HSE06@PBE run on wurtzite magnesium monoxide finished: calculated widest band gap in the vicinity of the Fermi level = 5.062 eV, calculated gap between the highest occupied and lowest unoccupied levels = 5.062 eV; vs expt.: MgO (Fm-3m): band gap 7.7 eV (direct, optical)
HSE06 hybrid DFT run on cubic ZrPtGe (F-43m), (110) facet, 6.5 Å thick finished: calculated VBM–CBM gap = 0.0 eV
r2SCAN meta-GGA run on hexagonal TaSnS2 (P6_3/mmc), Se_S, 1/16 substitution finished: substitution energy = 0.6 eV
DFT (PBE) run on orthorhombic Li2AgSb (Cmcm), Ge_Sb, 1/8 substitution finished: cell length a = 8.096 Å, b lattice parameter = 7.243 Å, length of lattice vector c = 5.537 Å, doped-site bond distance d_avg, averaged over the 10 nearest neighbours = 2.867 Å, relative change in volume per atom = -2.110 %
DFT-LDA run on trigonal HfSeTe (P3m1), 2D sheet, number of layers: 1 finished: electron work function = 5.1 eV
r2SCAN meta-GGA run on CdHgTe2 (P-4m2) finished: highest phonon frequency at q = 0 for the cell used in the calculation = 144.2 cm-1, energy relative to the composition-weighted average of CdTe and HgTe in their F-43m forms = 5.098 meV per atom
r2SCAN+D3(BJ) run on tetragonal ordered SrZr0.5Ti0.5O3 (I4/m) finished: calculated VBM–CBM gap = 3.1 eV
PET-OMat-S (machine-learned potential) run on β-Ge3N4 (P63/m), neutral Ge vacancy, 28-atom cell, Ge-rich finished: formation energy = 8.9 eV
MACE-MPA-0 (machine-learned potential) run on trigonal Ga3PAsSb (P3m1) finished: modulus of rigidity (Hill average) = 30.26 GPa, Hill-averaged Young's modulus = 77.49 GPa, single-crystal elastic constant C11 = 102.6 GPa, single-crystal elastic constant C12 = 38.19 GPa, single-crystal elastic constant C13 = 32.27 GPa, single-crystal elastic constant C33 = 119.1 GPa
DFT (PBEsol) run on cubic Cs2NbSbO6 (Fm-3m) finished: static εr = 44
DFT (PBEsol) run on monoclinic ordered PtGe0.25Si0.75 (Pm), neutral C_i, 32-atom supercell finished: DOS within ~0.4 eV of EF = 0.247 states/eV per atom
DFT-LDA run on BiSbTe3 (R3m), sheet, 1 layer finished: energy of cleavage = 0.3 J m-2
PW91 run on tetragonal Sc2InN3 (I4/mmm), Si_N (next to 4 In and 2 Sc), 1/15 substitution finished: largest on-site spin moment = 0.212 μB
PET-MAD-S 1.6+D3(BJ) (machine-learned potential) run on MgZn3Ge2Si2N8 (P1) finished: B0 = 188 GPa
HSE06@PBE run on orthorhombic CsKPO3F (Pnma) finished: calculated VBM–CBM gap = 6.6 eV
DFT-LDA run on trigonal ordered Ge0.25Si0.75 (P3m1), P_Si (site 6 of 9), doped with 2.78% phosphorus (remark: doubtful: the moment doesn't fit the electron count, so bands are partly filled on this k-mesh) finished: M_tot per cell = 0.539 μB, largest on-site spin moment = 0.056 μB
DFT (PBEsol) run on monoclinic Os4Cd3Si3 (C2/m), (100) facet, 14.0 Å thick finished: electron work function = 3.9 eV
DFT-LDA run on calcite-type aluminium orthoborate, P_O, doped with 4.17% phosphorus finished: M_tot per cell = 1 μB, largest on-site spin moment = 0.808 μB
HSE06@PBE run on monoclinic ordered As2S1.5Se1.5 (Cm), 2D sheet, number of layers: 1 finished: E_vac − E_CBM = 4.2 eV
DFT (PBEsol) run on bcc molybdenum, (110) facet, 11.2 Å thick finished: DOS within ~0.2 eV of EF = 0.836 states/eV per atom
WC run on ScTeI, 2D sheet (remark: doubtful) finished: ionisation energy = 5.8 eV
DFT (PBE) run on cubic Fe4Co3Pd (Im-3m), neutral Vac_Co, 32-atom supercell finished: M_tot per cell = 64.05 μB, largest on-site spin moment = 2.721 μB
optB88-vdW run on zabuyelite (dilithium carbonate), (001) facet, 5.6 Å thick finished: ionisation energy = 6.4 eV
DFT (PBEsol) run on zinc-blende indium monoantimonide finished: volume = 35 Å³ per atom; vs expt.: volume 34.12 Å³/atom (diffraction)